Calculated properties

Calculations on Fe3InCd2 in No. 123 with DFT-PBEsol yield a Poisson's ratio (Voigt–Reuss–Hill average) of 0.322, an isotropic aggregate V_P of 4.405 km/s, a v_t (polycrystal) of 2.256 km/s and a θ_D^el of 302.3 K.
With DFT-PBEsol, we obtain for ZrMnRhGe in No. 216 a Poisson's ratio (Voigt–Reuss–Hill average) of 0.324, an isotropic aggregate V_P of 5.797 km/s, a v_t (polycrystal) of 2.955 km/s and a θ_D^el of 405.7 K.
With DFT-PBEsol, we obtain for Mg6SnO8 in No. 225 a Poisson's ratio (Voigt–Reuss–Hill average) of 0.213, an isotropic aggregate V_P of 7.889 km/s, a v_t (polycrystal) of 4.766 km/s and a θ_D^el of 718.6 K.
With DFT-PBEsol, we obtain for Sc4SnTe3 in Pm-3m a Poisson's ratio (Voigt–Reuss–Hill average) of 0.281, an isotropic aggregate V_P of 4.532 km/s, a v_t (polycrystal) of 2.499 km/s and a θ_D^el of 285.6 K.
Calculations on half-Heusler zirconium nickel stannide with WC yield a Poisson's ratio (Voigt–Reuss–Hill average) of 0.254, an isotropic aggregate V_P of 5.495 km/s, a v_t (polycrystal) of 3.156 km/s and a θ_D^el of 393.6 K. In experiments on it, the Poisson's ratio is 0.249 (half-Heusler, polycrystal, RUS) and the Debye temperature is 398 K (from elastic constants, speeds of sound).
Calculations on antiperovskite La3InO in No. 221 with DFT-r2SCAN yield a Poisson's ratio (Voigt–Reuss–Hill average) of 0.260, an isotropic aggregate V_P of 4.231 km/s, a v_t (polycrystal) of 2.409 km/s and a θ_D^el of 268.2 K.
With DFT-PBEsol, we obtain for Ca2AlNbO6 in No. 225 a Poisson's ratio (Voigt–Reuss–Hill average) of 0.257, an isotropic aggregate V_P of 8.680 km/s, a v_t (polycrystal) of 4.967 km/s and a θ_D^el of 734.0 K.
With optB88-vdW, we obtain for Cd3SbBr3 in No. 221 a Poisson's ratio (Voigt–Reuss–Hill average) of 0.317, an isotropic aggregate V_P of 3.402 km/s, a v_t (polycrystal) of 1.761 km/s and a θ_D^el of 190.3 K.
Calculations on W3Ir in No. 223 with DFT-r2SCAN yield a Poisson's ratio (Voigt–Reuss–Hill average) of 0.309, an isotropic aggregate V_P of 5.190 km/s, a v_t (polycrystal) of 2.728 km/s and a θ_D^el of 363.5 K.
Calculations on Lu2Ni2O7 in No. 227 with DFT-HSE06 (remark: doubtful: two programs disagree under PBEsol) yield a Poisson's ratio (Voigt–Reuss–Hill average) of 0.251 and an isotropic aggregate V_P of 6.861 km/s.
With PET-OMat-S (machine-learned potential), we obtain for Mn2Fe2CoNi3 in No. 69 a Poisson's ratio (Voigt–Reuss–Hill average) of 0.227, an isotropic aggregate V_P of 5.211 km/s, a v_t (polycrystal) of 3.098 km/s and a θ_D^el of 459.9 K.
With DFT (LDA), we obtain for Cs2TlRhCl6 in No. 225 a Poisson's ratio (Voigt–Reuss–Hill average) of 0.313, an isotropic aggregate V_P of 3.256 km/s, a v_t (polycrystal) of 1.700 km/s and a θ_D^el of 188.1 K.
Calculations on Al2Ga2PAs3 in F-43m with DFT-r2SCAN yield a Poisson's ratio (Voigt–Reuss–Hill average) of 0.243, an empirically estimated Vickers hardness of 7.330 GPa, an isotropic aggregate V_P of 5.832 km/s, a v_t (polycrystal) of 3.398 km/s and a θ_D^el of 399.4 K.
Calculations on dry ice (carbon dioxide) with rev-vdW-DF2 yield a Poisson's ratio (Voigt–Reuss–Hill average) of 0.294. In experiments on it, the Poisson's ratio is 0.26 (80 K).
With DFT-r2SCAN, we obtain for Pb7SnSe8 in No. 225 a Poisson's ratio (Voigt–Reuss–Hill average) of 0.258, an isotropic aggregate V_P of 3.422 km/s, a v_t (polycrystal) of 1.953 km/s and a θ_D^el of 209.8 K.
With DFT-HSE06, we obtain for AgPd2Zn in Fm-3m (started as Fm-3m) a Poisson's ratio (Voigt–Reuss–Hill average) of 0.392.
Calculations on RbVN2 in No. 227 (fixed CsVN2 cell) with SG4 yield a Poisson's ratio (Voigt–Reuss–Hill average) of 0.336, an isotropic aggregate V_P of 6.265 km/s, a v_t (polycrystal) of 3.115 km/s and a θ_D^el of 398.8 K.
With DFT-HSE06, we obtain for cubic perovskite TlNiF3 (remark: not the ground state) a Poisson's ratio (Voigt–Reuss–Hill average) of 0.302, an isotropic aggregate V_P of 4.144 km/s, a v_t (polycrystal) of 2.207 km/s and a θ_D^el of 304.3 K.
Calculations on AlSe2 in No. 1 (fixed GaSe2 cell) with DFT-PBEsol yield a Poisson's ratio (Voigt–Reuss–Hill average) of 0.214, an isotropic aggregate V_P of 3.453 km/s, a v_t (polycrystal) of 2.082 km/s and a θ_D^el of 237.8 K.
Calculations on Ne in Fm-3m with rVV10 yield a Poisson's ratio (Voigt–Reuss–Hill average) of 0.300.
With DFT-r2SCAN, we obtain for Ba6SnO8 in Fm-3m (on the lattice of Sr6SnO8) a Poisson's ratio (Voigt–Reuss–Hill average) of 0.372, an isotropic aggregate V_P of 5.759 km/s, a v_t (polycrystal) of 2.598 km/s and a θ_D^el of 336.3 K.
With DFT-r2SCAN, we obtain for CaIn in No. 221 (fixed CaLi cell) (remark: doubtful) a Poisson's ratio (Voigt–Reuss–Hill average) of 0.216.
With DFT-PBEsol, we obtain for Ti6IrBi in No. 200 a Poisson's ratio (Voigt–Reuss–Hill average) of 0.344, an isotropic aggregate V_P of 4.964 km/s, a v_t (polycrystal) of 2.422 km/s and a θ_D^el of 318.4 K.
Calculations on Gd4SnPTe2 in Imma (C2/m order with 62% unlike pairs) with DFT-PBEsol yield a Poisson's ratio (Voigt–Reuss–Hill average) of 0.252, an isotropic aggregate V_P of 3.829 km/s, a v_t (polycrystal) of 2.205 km/s and a θ_D^el of 240.9 K.
Calculations on BaSrScFeO6 in No. 216 (fixed BaSrScTiO6 cell) with DFT-r2SCAN yield a Poisson's ratio (Voigt–Reuss–Hill average) of 0.239, an isotropic aggregate V_P of 6.364 km/s, a v_t (polycrystal) of 3.725 km/s and a θ_D^el of 519.8 K.
With rev-vdW-DF2, we obtain for pyrite-type MgSe2 a Poisson's ratio (Voigt–Reuss–Hill average) of 0.256, an isotropic aggregate V_P of 4.603 km/s, a v_t (polycrystal) of 2.637 km/s and a θ_D^el of 308.9 K.
Calculations on LiVPtHg in No. 216 (fixed LiVPtZn cell) with DFT (LDA) yield a Poisson's ratio (Voigt–Reuss–Hill average) of 0.415.
With DFT-HSE06, we obtain for vacancy-ordered double perovskite Cs2TeBr6 in Fm-3m a Poisson's ratio (Voigt–Reuss–Hill average) of 0.247, an isotropic aggregate V_P of 1.831 km/s, a v_t (polycrystal) of 1.062 km/s and a θ_D^el of 103.2 K.
Calculations on BaSrScHfO6 in F-43m with DFT-r2SCAN yield a Poisson's ratio (Voigt–Reuss–Hill average) of 0.263, an isotropic aggregate V_P of 6.364 km/s, a v_t (polycrystal) of 3.611 km/s and a θ_D^el of 492.7 K.
Calculations on Ba4Al6O12S in No. 217 with DFT-PBEsol yield a Poisson's ratio (Voigt–Reuss–Hill average) of 0.310, an isotropic aggregate V_P of 6.063 km/s, a v_t (polycrystal) of 3.180 km/s and a θ_D^el of 400.0 K.
Calculations on Sc4PbTe3 in No. 221 with GAM yield a Poisson's ratio (Voigt–Reuss–Hill average) of 0.311, an isotropic aggregate V_P of 3.752 km/s, a v_t (polycrystal) of 1.964 km/s and a θ_D^el of 218.9 K.
Calculations on TaRuFeIn in No. 216 with HISS yield a Poisson's ratio (Voigt–Reuss–Hill average) of 0.244, an isotropic aggregate V_P of 5.866 km/s, a v_t (polycrystal) of 3.413 km/s and a θ_D^el of 458.7 K.